Simulation summary

## Au2SrZn2 (space group P4/nmm, #129)
HSE06 results
E_form: -0.49 eV per atom

## BaGa2InZn (space group I-4m2, #119), same cell size and shape as BaZnGa2Al
PBEsol results
N(E) within ~0.2 eV of E_F: 0.279 states/eV per atom

## Mg2NbO3 (space group C2/m)
PBEsol results
remark: doubtful: it relaxed to a cell whose proportions differ from the given one's by over 8%
N(E) within ~0.4 eV of E_F: 0.333 states/eV per atom

## Pd2PtYb (space group P4/mmm, #123)
LDA+SOC results
E_form: -0.74 eV per atom

## Ge3P4 (space group P-43m)
PET-OMat-S (machine-learned potential) results
mean atomic volume: 20.8 A^3/atom

## B19 TiAu (space group Pmma)
r2SCAN results
net magnetization: 0.58 Bohr magnetons per atom

## TiNbSb (space group I4mm)
MS0 results
N(E) within ~0.2 eV of E_F: 0.568 states/eV per atom
average Fermi velocity: 3.740 10⁵ m/s

## B2CdF2O3 (space group P31m, #157)
rev-vdW-DF2 results
mean atomic volume: 9.4 A^3/atom

## Au5Zn (space group P-62m), -1% uniaxial strain along [0001]
PBEsol results
mean atomic volume: 16.7 A^3/atom

## AgBa2O4Y (space group P4/mmm, #123)
PBEsol results
electron band mass: 1.24 m0

## C4H6O2S2 (space group P-1, #2), at 1.5 gigapascals
rVV10 results
mean atomic volume: 9.7 A^3/atom
expt.: C4H6O2S2 (P-1) at ambient pressure: volume 10.92 Å³/atom (153 K, diffraction)

## As2W (space group I4/mcm, #140)
SevenNet-l3i5 (machine-learned potential) results
E_form: -0.01 eV per atom